Crystal; Space group; System; Functional; Remark; Result; experimental value
Ti-Cr-Ga compound Ti4CrGa3; I4/mmm, tetragonal; (100) surface plane, 4.3 Å film; GGA-PBEsol; -; D(E) averaged from about 0.2 eV below to about 0.2 eV above EF 1.256 states/eV per atom; -
CeNi2Si2 (cerium nickel silicide); I4/mmm, tetragonal; neutral Ce vacancy (V_Ce), 25-atom cell, from the pure elements; HSE06 hybrid DFT; doubtful: it includes the strain energy of another functional's geometry; defect formation enthalpy ΔHf 5.67 eV; -
FeSO4F; C2/c; -; HSE06 hybrid DFT; not the ground state; "calculated maximum gap around the Fermi energy 3.339 eV; calculated gap between the highest occupied and lowest unoccupied levels 3.339 eV; max. atomic spin moment ms 4.256 Bohr magnetons"; ordered moment = 4.32 μB (for Fe, 2 K, neutron powder diffraction)
ZrMoSi (zirconium molybdenum silicide); Pnma, orthorhombic; (010) surface plane, 7.0 Å film; HSE06 hybrid DFT; -; calculated band-gap energy 0.00 eV; -
Sc-Al compound Sc5Al3; P4/mmm, tetragonal; (110) surface plane, 11.0 Å film; HSE06 hybrid DFT; -; D(E) averaged from about 0.2 eV below to about 0.2 eV above EF 0.709 states/eV per atom; -
Co-Cu compound CoCu2; I4/mmm, tetragonal; (001) surface plane, 11.0 Å film; r2SCAN meta-GGA; doubtful: it includes the strain energy of another functional's geometry; surface formation energy 1.79 J m⁻²; -
La5PtZn4; P4/mmm; -; PET-OMAD-S (machine-learned potential); -; E_form -0.52 eV/atom; -
Sn7Si9 (tin silicide); Pmm2, orthorhombic; Bi substitutional on Sn (Bi_Sn) (site 6 of 7), 1 in 14; r2SCAN meta-GGA; -; "cell length a 4.186 Å; b-axis length 4.206 Å; lattice constant c 23.95 Å; average bond length at the dopant site (4 nearest neighbors) 2.807 Å; relative variation of the volume per atom 0.898 %"; -
HfTa4Si3 (hafnium tantalum silicide); I4/mcm, tetragonal; (101) surface plane, 4.5 Å film; r2SCAN+SOC; -; calculated band-gap energy 0.00 eV; -
Cd3In2GeO8; Cm; neutral Li interstitial, 28-atom cell; WC; -; "calculated maximum gap around the Fermi energy 0.291 eV; calculated gap between the highest occupied and lowest unoccupied levels 0.000 eV"; -
SnSSe; -; freestanding sheet; HSE12; -; "calculated maximum gap around the Fermi energy 1.933 eV; calculated gap between the highest occupied and lowest unoccupied levels 1.933 eV"; -
Y2SbTe; P4/mmm, tetragonal; -; TM; doubtful: it includes the strain energy of another functional's geometry; E_form -1.36 eV/atom; -